Computed values

Formula, Symmetry, System, Method, Calculated band gap [eV], experiment
trigonal ordered MoS1.5Te0.5, "P3m1, trigonal", uniaxial [0001] strain of +1.5%, GW (G0W0 from PBE), 0.86, -
tetragonal Ba2In2O5, "I4/mmm, tetragonal", -, PBEsol, 0.00, "Ba2In2O5 (Ima2): optical gap 2.94 eV (at an unstated temperature, by diffuse reflectance spectroscopy, on a polycrystal)"